Calculated properties

hafnium titanate [#115] / SCAN / calculated electronic band gap: 2.74 eV [experiment: HfTiO4 (orthorhombic, Pbcn): optical gap 3.42 eV (nanostructure, nanocrystalline sputtered film, allowed indirect transition, optical transmission)]
phenacite-type trigermanium tetranitride / DFT (PBE) / calculated electronic band gap: 1.87 eV
Cs2CdPbBr6 [Fm-3m], +2% biaxial strain in the (001) plane, other dimensions held / hybrid DFT (HSE06) / calculated electronic band gap: 2.62 eV
BaSrZr2O6 [Fm-3m], at 16 GPa / HSE06@PBE / calculated electronic band gap: 5.32 eV
zinc telluride [#216], at 1 GPa / HSE06@PBE / calculated electronic band gap: 2.02 eV [experiment: ZnTe (F-43m) at ambient pressure: band gap 2.3 eV (bulk)]
WMoS2Se2 [#156], at 1.5 GPa / WC / calculated electronic band gap: 0.59 eV [experiment: WMoS2Se2 (alloy, P63/mmc): optical gap 1.74 eV (nanostructure, UV-Vis absorbance)]
Bi5SbSe4Te5 [Cm], -1.2% biaxial strain in the (001) plane / PBE+D3(BJ) / calculated electronic band gap: 0.24 eV
monoclinic tungstia [#14], +0.8% uniaxial strain along [001] / DFT (PBE) (remark: doubtful: the cells may differ in a second way, such as a distortion that only some of them made, so their differences needn't come from the stated change) / calculated electronic band gap: 1.19 eV [experiment: unstrained WO3 (P21/c): band gap 2.7 eV]
NaZnHCl2 [#47] / DFT (PBEsol) / calculated electronic band gap: 2.18 eV
Ga5InAsSb5 [#25] / DFT (LDA) / calculated electronic band gap: 0.00 eV
WMo3O8 [#187], +2% uniaxial strain along [1-100] / DFT (LDA) / calculated electronic band gap: 0.36 eV
ZrTiSe4 [I-4m2] / hybrid DFT (HSE06) / calculated electronic band gap: 0.00 eV
magnesium tin nitride [#156] / hybrid DFT (HSE06) / calculated electronic band gap: 0.57 eV [experiment: MgSnN2 (alloy, Fm-3m): band gap 2.3 eV]
Al2O3 [R-3], +1% uniaxial strain along [0001] / hybrid DFT (HSE06) / calculated electronic band gap: 7.69 eV [experiment: unstrained Al2O3 (phase not stated): band gap 8.7 eV]
MgPb4Se3Te2 [#8], +0.75% shear strain between [100] and [010] / HSE06@PBE / calculated electronic band gap: 1.19 eV
TaNbN [#129], +0.8% uniaxial strain along [110] / DFT (PBE) / calculated electronic band gap: 0.00 eV